Formula; Symmetry; Functional; Volume [Å³ per atom]; measured
rutile GeO2; P42/mnm; LDA; 9.4; volume = 9.23 Å³/atom (diffraction)